Calculated properties

chalcopyrite silver aluminum sulfide
functional: AM05
calculated lowest direct bandgap: 1.916 eV
measured: band gap = 3.13 eV (single crystal, room-temperature gap)

FeC₄N₆ in No. 136
functional: DD-RSH-CAM
calculated lowest direct bandgap: 5.593 eV

BiNbO₄ (bismuth niobate) in No. 36, +1% [010] uniaxial strain
functional: TASK
calculated lowest direct bandgap: 3.593 eV
measured: BiNbO4 (P-1): optical gap = 3.36 eV (at an unstated temperature, by diffuse reflectance, on a polycrystal)

C2H10N2O5 in P21212
functional: HSE06+D3(BJ)
calculated lowest direct bandgap: 5.144 eV
harmonic mean of the directional hole effective masses: 4.676 m₀

ordered Sn₀.₄Si₀.₂Ge₀.₄ in No. 160, +2.4% equibiaxial strain in (0001)
functional: HSE06
remark: doubtful
calculated lowest direct bandgap: 0.344 eV

FrKNaP in No. 164
functional: N12-SX
calculated lowest direct bandgap: 0.316 eV

SnSSe in I212121
functional: HSE06@PBE
calculated lowest direct bandgap: 2.462 eV

BiOF (bismuth oxyfluoride) in No. 166, at 9 GPa
functional: r2SCAN0
calculated lowest direct bandgap: 5.511 eV
measured: BiOF (P4/nmm) at ambient pressure: band gap = 3.4 eV

LaY₅Sc₂O₁₂ in No. 1, at 3 GPa
functional: HSE06
calculated lowest direct bandgap: 6.163 eV
median ħω of optical transitions: 10.46 eV

UH2O4 in Cmce
functional: r²SCAN
calculated lowest direct bandgap: 2.203 eV

Sr₂CuAuO₄ in No. 12
functional: PBEsol
calculated lowest direct bandgap: 1.203 eV

In₄BAs₃Sb₂ in No. 8, +2% equibiaxial strain in (001)
functional: HSE06
calculated lowest direct bandgap: 0.168 eV

LaAlSiO in No. 186, at 7.5 GPa
functional: r2SCAN0
calculated lowest direct bandgap: 2.446 eV

B₄NP₂As in No. 25
functional: mBEEF
calculated lowest direct bandgap: 0.674 eV

cubic CsPbBr3 in Pm-3m, +1% uniaxial strain along [110], other dimensions held
functional: PBEsol
calculated lowest direct bandgap: 1.395 eV

CdTiN₂ in No. 156, at the lattice parameters of ZnTiN₂
functional: TASK
calculated lowest direct bandgap: 2.046 eV

C6H4ClN3 in P-1, at 1 GPa
functional: B3PW91
calculated lowest direct bandgap: 4.114 eV

ScBiS₃ in No. 161, -1% equibiaxial strain in (0001)
functional: B3LYP
calculated lowest direct bandgap: 2.815 eV

MgZn₅S₆ in No. 21, -2% [001] uniaxial strain
functional: HSE06
calculated lowest direct bandgap: 3.494 eV
harmonic mean of the directional hole effective masses: 0.498 m₀
median ħω of optical transitions: 7.620 eV

LiZrRhPb in No. 216
functional: DD-RSH-CAM
calculated lowest direct bandgap: 2.080 eV

TlTaF8 in Amm2
functional: WC
calculated lowest direct bandgap: 1.672 eV

CuInTe₂ (copper indium telluride) in No. 6
functional: HSE06+D3(BJ)
calculated lowest direct bandgap: 0.882 eV
measured: CuInTe2 (I-42d): band gap = 1.06 eV

Pb₃In₄O₉ in No. 155
functional: WC
calculated lowest direct bandgap: 1.975 eV

GeSi₂ in No. 164, +1.2% equibiaxial strain in (0001)
functional: r2SCAN0
calculated lowest direct bandgap: 1.822 eV